compound	space group	case	functional	volume [Å³/atom]	measured
Y3C2	R-3m	at 0.5 GPa	r²SCAN	21.3	-
IrRu	P-3m1	-	MS-PBEl	13.7	-
chalcopyrite CuGaS2	I-42d	-	LDA	18.0	volume 18.72 Å³/atom (diffraction)
Ge2 Pd5 Sr1	Immm, #71	pressure: 9 GPa	MACE-MPA-0 (machine-learned potential)	17.0	-
Hf1 S3 Te1 V1	P3m1, #156	+3% biaxial strain parallel to (0001)	rev-vdW-DF2	22.9	-
Pb1 Y2	P4/nmm, #129	-	PET-MAD-S 1.6 (machine-learned potential)	29.8	-
ordered MnClBr0.5I0.5	Cm, #8	all spins aligned parallel	optB86b-vdW+U	26.6	-
CuAu-ordered CuAlS2	-	-	LDA	17.6	CuAlS2 (I-42d): volume 18.38 Å³/atom (diffraction)
Ag3 Zn8	C2/m, #12	-	HISS	15.2	-
Ni1 Pt1 Ru1 V1	Pmmm, #47	-	MACE-MPA-0 (machine-learned potential)	13.3	-
CdB2Te4	I422	-	PET-OMat-S (machine-learned potential)	26.3	-
Ag5 Au5 Pt2	Pmmm, #47	+1% strain applied along the [010] axis	MACE-MPA-0 (machine-learned potential)	17.5	-
As2 Ba1 Cr1 Cu1	I-4m2, #119	all spins aligned parallel	WC	21.2	-
Pb3 Se2 Sn3 Te4	C2/m, #12	-	GGA-PBEsol	30.6	-
MgCdZnSe3	P63mc	at 3 GPa	HSE	24.8	-
NbMnRhAl	F-43m	-	OFR2	13.8	-